Calculated properties

formula  space group  system  functional  remark  result  expt.
Na  Pm-3n  -  DFT-PBE  doubtful  a 6.690 angstrom; mean nearest-neighbour distance 3.444 angstrom; separation of the closest pair of atoms 3.345 angstrom  -
RuZrSr2O6  I4/m  -  DFT-PBEsol  -  a 5.634 angstrom; lattice parameter c 8.078 angstrom; volumetric mass density 6.003 g/cm3; mean nearest-neighbour distance 2.111 angstrom; mean interatomic distance between strontium and its 12 nearest neighbouring atoms 2.837 angstrom  -
TiPbSe3  R3m  -  rev-vdW-DF2  -  a 3.743 angstrom; lattice parameter c 30.78 angstrom  -
L10 CoPt  P4/mmm  -  DFT-PBEsol  -  a 2.658 angstrom; lattice parameter c 3.657 angstrom  a = 2.691, c = 3.684 Å (diffraction)
AlZnScO4  R3m  -  DFT (LDA)  -  a 3.189 angstrom; lattice parameter c 25.04 angstrom  -
HfZrTi2O8  Imm2  -  DFT-r2SCAN  -  a 6.675 angstrom; b-axis lattice constant 6.693 angstrom; lattice parameter c 6.199 angstrom  -
ordered Ta0.5Nb0.5  -  (100) slab, ~10 Å thick ({100} of the parent cubic lattice)  DFT-PBEsol  -  a 4.631 angstrom; b-axis lattice constant 4.647 angstrom; mean nearest-neighbour distance 2.757 angstrom; geometric thickness (center to center of the outermost atoms) 7.888 angstrom  -
TiN  P63/mmc  O atom occupying a N lattice site, substitution level 1/18  DFT-PBEsol  -  a 2.909 angstrom; lattice parameter c 5.080 angstrom; average distance from the dopant site to its 6 nearest neighbors 2.146 angstrom; per-atom volume change ΔV/V_0 0.078 %  -